{"compound": "BaAuIn3", "space_group": "I4mm, #107", "method": "MS0", "ΔEf [eV atom⁻¹]": -0.6}
{"compound": "delafossite PdCoO2", "system": "-1.2% biaxial strain in the (0001) plane", "method": "vdW-DF2", "lowest zone-center optical phonon frequency (negative if imaginary) [cm⁻¹]": 146.7}
{"compound": "AgMg2GaO4", "space_group": "I-42m, #121", "method": "DFT-HSE06", "computed electronic band gap [eV]": 2.4}
{"compound": "L12 Pt3In", "system": "+2.25% uniaxial strain along [111]", "method": "DFT-PBEsol", "lowest zone-center optical phonon frequency (negative if imaginary) [cm⁻¹]": 95.78}
{"compound": "Al3PSb2", "space_group": "P3m1, #156", "method": "DFT (LDA)", "ΔEf [eV atom⁻¹]": -0.2}
{"compound": "Zn2TiSnO6", "space_group": "R3, #146", "method": "DD-r2SCANH+SOC", "computed electronic band gap [eV]": 5.2}
{"compound": "K2LiAs", "space_group": "R3m", "method": "DFT-r2SCAN", "theoretical density [g/cm3]": 2.258, "average nearest-neighbor distance [Å]": 3.075, "lattice constant a [Å]": 4.893, "mean distance between the arsenic site and the 3 closest atoms [Å]": 2.825}
{"compound": "AgAl3", "space_group": "C2/c, #15", "system": "on the lattice of CuAl3", "method": "AM05", "electronic DOS in a window of about ±0.2 eV centered on the Fermi energy [states/eV per atom]": 0.347}
{"compound": "Li4CuAsBrCl", "space_group": "Imm2", "method": "optPBE-vdW", "computed electronic band gap [eV]": 1.1}
{"compound": "Al2B4N3P3", "space_group": "C222, #21", "system": "+1.5% uniaxial strain along [100]", "method": "vdW-DF2", "computed minimum direct band gap [eV]": 1.037}
{"compound": "manganese aluminum (MnAl)", "space_group": "P4/mmm, #123", "method": "DFT-PBEsol", "volume [Å3/atom]": 12}
{"compound": "LiZnSeCl", "space_group": "R3m, #160", "method": "DFT-r2SCAN", "Tr(κL)/3 at 300 K [W/m·K]": 7.205, "κL perpendicular to c at 300 K [W/m·K]": 8.792, "c-axis lattice thermal conductivity at 300 K [W/m·K]": 4.032, "isotropic average of the lattice thermal conductivity tensor at 300 K in the absence of isotopic disorder [W/m·K]": 7.466}
{"compound": "SrMgS2O8", "space_group": "R-3, #148", "system": "-1.5% biaxial strain in the (0001) plane", "method": "HISS", "computed minimum direct band gap [eV]": 9.589, "E_strained − E_unstrained [meV per atom]": 2.250, "average in-plane normal stress (+ tensile, − compressive) [GPa]": -2.083}
{"compound": "ScPdNi4", "space_group": "F-43m, #216", "system": "-1.5% uniaxial strain along [110]", "method": "DFT (LDA)", "computed electronic band gap [eV]": 0.0}
{"compound": "calcium fluoroberyllate (CaBeF4)", "space_group": "I4_1/a, #88", "system": "+3.6% shear strain between [110] and [001]", "method": "optPBE-vdW", "E_strained − E_unstrained [meV per atom]": 1.994, "stress in shear [GPa]": 1.574}
{"compound": "HfTa5Sn2", "space_group": "P-4m2, #115", "method": "PET-OMat-S (machine-learned potential)", "polycrystalline transverse sound velocity [km/s]": 1.649, "ΘD (elastic) [K]": 207.1}
{"compound": "InGe2", "space_group": "C2/m", "method": "DFT-HSE06", "remark": "doubtful", "electronic DOS in a window of about ±0.2 eV centered on the Fermi energy [states/eV per atom]": 0.399, "⟨vF⟩ [10⁵ m/s]": 12.70}
{"compound": "silver aluminium selenide (AgAlSe2)", "space_group": "P-4m2, #115", "system": "+1.5% biaxial strain in the (001) plane", "method": "DFT-PBEsol", "computed minimum direct band gap [eV]": 0.596, "experiment": "unstrained AgAlSe2 (I-42d): band gap 2.55 eV"}
{"compound": "Cu7Sn", "space_group": "Fm-3m, #225", "method": "DFT-r2SCAN", "theoretical density [g/cm3]": 9.162, "average nearest-neighbor distance [Å]": 2.623, "lattice constant a [Å]": 7.420, "mean distance between the copper site and the 12 closest atoms [Å]": 2.623}
{"compound": "Ca2HfZrSbP3", "space_group": "Pm", "method": "DFT-HSE06", "volume [Å3/atom]": 23}
{"compound": "BaNbSbO6", "space_group": "Cm, #8", "method": "DFT-PBEsol", "volume [Å3/atom]": 16}
{"compound": "zinc oxide (ZnO)", "system": "+0.8% biaxial strain in the (10-10) plane", "method": "DFT (LDA)", "volume [Å3/atom]": 11, "experiment": "unstrained ZnO (P63mc): volume 11.90 Å³/atom (298 K, diffraction)"}
{"compound": "Ti3Ta2NbC6", "space_group": "P-3m1", "method": "mBEEF", "electronic DOS in a window of about ±0.4 eV centered on the Fermi energy [states/eV per atom]": 0.288}
{"compound": "TaNb2Bi3", "space_group": "I4_1md, #109", "method": "revTPSS", "computed electronic band gap [eV]": 0.0}